Calculated properties

Cd2OS (I-42d) by HSE => calculated smallest direct gap 1.339 eV
SrCuSF(100) surface (P4/nmm), 5.8 Å slab by HISS => calculated smallest direct gap 2.593 eV; vs lab value: bulk SrCuSF (P4/nmm): band gap 3.1 eV
RhGaSe3 (P21/m) by TASK => calculated smallest direct gap 1.203 eV
PbAt2 (R-3m), sheet, 1 layer by HISS+SOC => calculated smallest direct gap 1.627 eV
MgSnN2(110) surface (I-42d), 5.1 Å slab by HSE => calculated smallest direct gap 1.642 eV; vs lab value: bulk MgSnN2 (alloy, Fm-3m): band gap 2.3 eV
MgGa2GeO6 (C2/c), (100) surface, 8.3 Å film by HSEsol => calculated smallest direct gap 4.309 eV
Bi2SeO6 (Ccce) by HISS+SOC => calculated smallest direct gap 3.573 eV
ordered In0.4Al0.6As(010) surface (Cm), 8.3 Å slab by r²SCAN => calculated smallest direct gap 1.712 eV
ordered Mg0.5Cd0.5Se(11-20) surface (R-3m), 3.9 Å slab by GGA-PBEsol => calculated smallest direct gap 1.238 eV
BaPdTe (I41md) by HSE => calculated smallest direct gap 1.019 eV, hole mass (harmonic mean over directions) 0.329 m_e
fergusonite LuNbO4 (C2/c), (110) surface, 9.3 Å film by r²SCAN => calculated smallest direct gap 3.894 eV
HgZnTe2 (Pmn21), (100) surface, 6.6 Å film by HISS+SOC => calculated smallest direct gap 2.079 eV
AgBiOSe (P4/nmm), (101) surface, 11.0 Å film by GGA-PBEsol => calculated smallest direct gap 0.250 eV
Pb2Cd2SnSe5(100) surface (R-3m), 10.7 Å slab by mBEEF => calculated smallest direct gap 0.518 eV
In5P2As2Sb (Cm) by HSE => calculated smallest direct gap 0.433 eV
LiAuC2 (P-6m2) by LDA => calculated smallest direct gap 1.716 eV